DFT results

formula & space group & case & method & lowest zone-center optical phonon frequency (HSE06, imaginary shown as negative) [cm⁻¹] & HSE06 highest zone-center phonon frequency without the non-analytical correction [cm⁻¹] & HSE06-calculated lowest vibrational frequency among modes that double the unit cell (negative for an unstable mode) [cm⁻¹] & HSE06 most negative phonon frequency (0 if no imaginary modes) [cm⁻¹] & upper limit of the phonon spectrum calculated with HSE06 [cm⁻¹] & average phonon frequency (HSE06) [cm⁻¹] & measured \\
\hline
rutile GeO$_{2}$ & #136 & element: Ge & harmonic phonons in HSE06 (as a correction to r²SCAN's) & 173 & 866 & 135 & 0 & 866 & 459 & highest zone-centre phonon 873 cm⁻¹ (rutile-type, 300 K, micro-Raman spectroscopy) \\